Simulation summary

compound  symmetry  system  lab value  method  atomic volume [Å³ per atom]
zinc-blende InAs  -  -  volume = 27.79 Å³/atom (diffraction)  r²SCAN+D4  28.2
ScZrCo2In  Cmmm, #65  under 7.5 GPa pressure  -  LDA  15.1
AgCo4InS8  F-43m  at 4 GPa  -  PET-OMAD-S (machine-learned potential)  15.8
InB2N2P  Cm, #8  -  -  GGA-PBE  15.8
GaAl2N3  Immm, #71  -  -  CHGNet 0.3.0+D3(BJ) (machine-learned potential)  8.7
GaB2P3  Cmc21  -1.2% biaxial strain in the (100) plane  -  PBE+D3(BJ)  14.0
rutile (TiO2)  -  -2.4% (100) biaxial strain  unstrained TiO2 (P42/mnm): volume = 10.41 Å³/atom (diffraction)  GGA-PBE  10.5
ThBi2  P4/nmm, #129  under 4 GPa pressure  ThBi2 (P4/nmm) at ambient pressure: volume = 31.27 Å³/atom (diffraction)  r²SCAN+SOC  30.5
cubic perovskite BaSnO3  -  -  volume = 13.87 Å³/atom (diffraction)  r²SCAN  14.1
WNb  Pm-3m, #221  under 4 GPa pressure  -  PET-OMat-S (machine-learned potential)  16.8
Pd3AlPb2Br2  Imm2, #44  -  -  rev-vdW-DF2  24.4
InSc2AlN4  P-4m2, #115  -  -  MACE-MPA-0 (machine-learned potential)  13.8